Calculated properties

We ran PBE on Cu3In2Ni3 in R-3m, No. 166 and found that its D_calc is 9.041 g cm⁻³, its ⟨dNN⟩ is 2.598 Å, its cell length a is 4.243 Å, its cell parameter along the c axis is 21.08 Å and its average distance from the In site to its 14 nearest neighbors is 2.784 Å. When Mn2MoP12 in C2/c, No. 15 is calculated with PBE, the atomic volume is 14.6 Å³/atom. We ran PBEsol on a two-dimensional (2D) nanosheet of stannous oxide (SnO) (uniaxial strain of +2.4% in the sheet plane, transverse to the shortest primitive vector, no Poisson relaxation) and found that its conduction band minimum below the vacuum level is 2.52 eV. When BGaInN4Sc in P2/m, No. 10 is calculated with PBEsol, the D_calc is 4.822 g cm⁻³, the ⟨dNN⟩ is 1.693 Å, the cell length a is 5.375 Å, the unit-cell parameter b is 3.407 Å, the cell parameter along the c axis is 5.682 Å and the lattice angle β of the conventional cell is 101.3 °. We ran PET-OMat-S (machine-learned potential) on CuNb in P63/mmc, No. 194 and found that its E_f is 0.58 eV atom⁻¹. We ran PW91 on gallium(III) arsenide (GaAs) and found that its theoretical energy band gap is 0.42 eV. Measurements on GaAs (F-43m) find a band gap of 1.4 eV (300 K). When PbTi2SnO6 in P4/mmm is calculated with PBEsol, the hole effective mass (harmonic mean over directions) is 0.340 m_e. We ran PBE on WO3 in Pm-3m (-1% uniaxial strain along [110]) and found that its lowest Γ-point phonon frequency excluding acoustic modes (imaginary reported as negative) is -283.8 cm^-1. When WTi2 in I4/mmm (+1.5% biaxial strain in the (001) plane) is calculated with optB88-vdW, the electronic density of states near the Fermi level (within about 0.2 eV) is 1.741 states/eV per atom and the mean carrier speed at the Fermi energy is 2.607 10⁵ m/s. We ran r2SCAN on KO6ScTi2 in Fm-3m, No. 225 and found that its average electron effective mass is 0.62 m_e. When Al3As2Sb in I-4m2 is calculated with PBE, the theoretical smallest direct gap is 1.100 eV. We ran LDA on Co3Li4O8Ru in R-3m, No. 166 and found that its electronic density of states near the Fermi level (within about 0.4 eV) is 0.404 states/eV per atom, its degree of spin polarisation around EF is -22.61 % and its largest on-site spin moment is 0.447 μ_B. We ran PET-OMAD-S (machine-learned potential) on C8NbSi7 in P3m1, No. 156 and found that its atomic volume is 10.8 Å³/atom. When ordered Mg0.5Zn0.5O in P3m1, No. 156 (uniaxial strain ε = +2% along [0001]) is calculated with HSE03, the theoretical smallest direct gap is 3.006 eV. Experimentally, Mg0.5Zn0.5O (alloy, P63mc) has a band gap of 4.5 eV (film). We ran PBE on Ir2NiCu in I4/mmm (on the lattice of Co2NiCu) and found that its electronic density of states near the Fermi level (within about 0.2 eV) is 1.245 states/eV per atom, its mean carrier speed at the Fermi energy is 3.600 10⁵ m/s, its largest on-site spin moment is 0.000 μ_B, its direction-averaged ωp is 6.521 eV, its unscreened plasma energy in the basal plane is 7.227 eV and its c-axis Drude plasma frequency is 4.805 eV. We ran GW (G₀W₀@PBE) on AlInN3Y in P3m1, No. 156 and found that its theoretical energy band gap is 2.31 eV.